Simulation summary

crystal; space group; case; theory; remark; result; experiment
(001)-oriented anatase TiO₂/ZrO₂ superlattice; -; 1 and 1 cation planes in turn, stress-free, space group C2; r2SCAN+rVV10; not checked against measurements; computed band gap 2.9 eV; -
zinc blende GaN with Li on 4.17% of the cation sites and Zr on 8.33% of the cation sites; -; stress-free, one quasi-random Ga42Zr4Li2N48 cell; r²SCAN; the same calculation in HSE06 missed its lab check; computed band gap (counting any defect levels) 1.7 eV; -
polar orthorhombic (Pca21) Hf0.5Zr0.5O2 with La on 6.25% of the cation sites and compensating vacancies on 1.56% of the O sites; -; (001) film at +2% biaxial strain, one quasi-random Hf15Zr15La2O63 cell; PBEsol; not checked against measurements; computed band gap (counting any defect levels) 3.4 eV; -
Pca2₁ HfO₂ with 6.25% In on cation sites, compensated by vacancies on 1.56% of O sites; -; stress-free, one quasi-random Hf30In2O63 cell; HSE06; not checked against measurements; computed band gap (counting any defect levels) 5.1 eV; -
HfO₂ in the antipolar Pbca structure with a cation-site Si doping level of 6.25%; -; clamped to the polar phase's (111) plane at +2% biaxial strain, in its own lowest orientation, one quasi-random Hf30Si2O64 cell; LDA; not checked against measurements; computed band gap (counting any defect levels) 3.8 eV; -
wurtzite GaN with Zn on 8.33% of the cation sites and Ti on 8.33% of the cation sites; -; stress-free, one quasi-random Ga40Zn4Ti4N48 cell; HSE06 on r2SCAN+rVV10 geometries; this method missed its lab check; computed band gap (counting any defect levels) 2.8 eV; -
HfO₂ (polar orthorhombic, No. 29) doped with Y and Nb on 3.12% and 3.12% of the cation sites respectively; -; stress-free, one quasi-random Hf30YNbO64 cell, uniform polarization reversal through the tetragonal structure; HSE06 on r2SCAN+rVV10 geometries; -; computed band gap (at the transition state) 4.9 eV; -
Pca2₁ Hf₀.₅Zr₀.₅O₂ with 12.5% La on cation sites, compensated by vacancies on 3.12% of O sites; -; (001) film at +2% biaxial strain, one quasi-random Hf14Zr14La4O62 cell; PBEsol; "not checked against measurements; the polar phase is strongly distorted"; computed band gap (counting any defect levels) 3.7 eV; -
cation–anion codoped Pca2₁ HfO₂ (Nb on 3.12% of cation sites, N on 1.56% of anion sites); -; stress-free, one quasi-random Hf31NbO63N cell, uniform polarization reversal with the polar and spacer layers swapping roles; HSE06 on r2SCAN+rVV10 geometries; another path to the same state is lower; computed band gap (at the transition state) 4.9 eV; -
tetragonal (P42/nmc) ZrO2; -; clamped to the polar phase's (111) plane at -1% biaxial strain, in its own lowest orientation; HSE06 on r2SCAN+rVV10 geometries; not checked against measurements; computed band gap 5.7 eV; -
tetragonal (P42/nmc) HfO2 with Al on 6.25% of the cation sites and compensating vacancies on 1.56% of the O sites; -; stress-free, one quasi-random Hf30Al2O63 cell; r2SCAN+rVV10; "not checked against measurements; the tetragonal cell is distorted, and is tetragonal only on average"; computed band gap (counting any defect levels) 4.7 eV; -
Ba-doped SrTiO₃ perovskite (3 Ba replacing Sr per 4 f.u.); -; lowest arrangement found, (110) film at -2% biaxial strain, space group Pmm2; DD-PBE0 on r2SCAN+rVV10 geometries; "not checked against measurements; for one orientation of the dopants"; computed band gap 3.5 eV; -
Pca2₁ ZrO₂ with 18.8% Gd on cation sites, compensated by vacancies on 4.69% of O sites; -; stress-free, one quasi-random Zr26Gd6O61 cell; r²SCAN; "not checked against measurements; the polar phase is strongly distorted; a more distorted form of the stress-free polar phase is lower; 4f levels left out"; computed band gap (counting any defect levels) 3.9 eV; -
gadolinium-doped wurtzite GaN (8.33% of cation sites); -; (0001) film at +2% biaxial strain, one quasi-random Ga44Gd4N48 cell, uniform polarization reversal through the layered hexagonal structure; HSE06 on r2SCAN+rVV10 geometries; 4f levels left out; computed band gap (at the transition state) 2.7 eV; -
m-phase ZrO₂ (P21/c) with a cerium content of 12.5% of all cations; -; stress-free, one quasi-random Zr28Ce4O64 cell; PBEsol; not checked against measurements; computed band gap (counting any defect levels) 2.1 eV; -
Ca₂SnO₄; No. 61; -; LDA; this method missed its lab check; computed band gap 3.3 eV; Ca2SnO4 (Pbam): band gap = 5.05 eV
boron-doped wurtzite AlN (16.7% of cation sites); -; (0001) film at +3% biaxial strain, one quasi-random Al40B8N48 cell, lowest unconstrained path found for polarization reversal in 48 formula units; HSE06 on r2SCAN+rVV10 geometries; -; computed band gap (at the transition state) 4.8 eV; -
P21/c monoclinic phase of HfO₂ with Mg dopants at 3.12% of cation sites and charge-neutralizing O vacancies at 1.56% of sites; -; clamped to the polar phase's (001) plane at -2% biaxial strain, in its own lowest orientation, one quasi-random Hf31MgO63 cell; LDA; not checked against measurements; computed band gap (counting any defect levels) 3.9 eV; -
charge-compensated Zn-doped tetragonal ZrO₂ (P42/nmc) with Zn on 3.12% of cation sites and vacancies on 1.56% of O sites; -; clamped to the polar phase's (111) plane at +2% biaxial strain, in its own lowest orientation, one quasi-random Zr31ZnO63 cell; PBEsol; "not checked against measurements; the tetragonal cell is distorted, and is tetragonal only on average"; computed band gap (counting any defect levels) 3.8 eV; -
Hf-doped wurtzite GaN with Hf on 18.8% of cation sites and charge-compensating vacancies on 6.25% of cation sites; -; stress-free, one quasi-random Ga36Hf9N48 cell; r²SCAN; the same calculation in HSE06 missed its lab check; computed band gap (counting any defect levels) 1.2 eV; -
rutile-phase TiO₂; -; (110) film strained 50% of the way to the lattice of WO2, space group Imma; PBEsol; not checked against measurements; computed band gap 2.0 eV; -
orthorhombic perovskite SmScO₃; -; -; LDA; "this method missed its lab check; 4f levels left out"; computed band gap 4.4 eV; SmScO3 (Pnma): band gap = 5.55 eV (film, ellipsometry)
monoclinic (P21/c) ZrO2 with Yb on 6.25% of the cation sites and compensating vacancies on 1.56% of the O sites; -; stress-free, one quasi-random Zr30Yb2O63 cell; r2SCAN+rVV10; "not checked against measurements; 4f levels left out"; computed band gap (counting any defect levels) 3.9 eV; -
layered hexagonal phase of Al₀.₇₅Sc₀.₂₅N containing calcium at 2.08% and hafnium at 2.08% of the cation sites, constrained to stay flat; -; stress-free, one quasi-random Al34Sc12HfCaN48 cell; r2SCAN+rVV10; the same calculation in HSE06 missed its lab check; computed band gap (counting any defect levels) 2.2 eV; -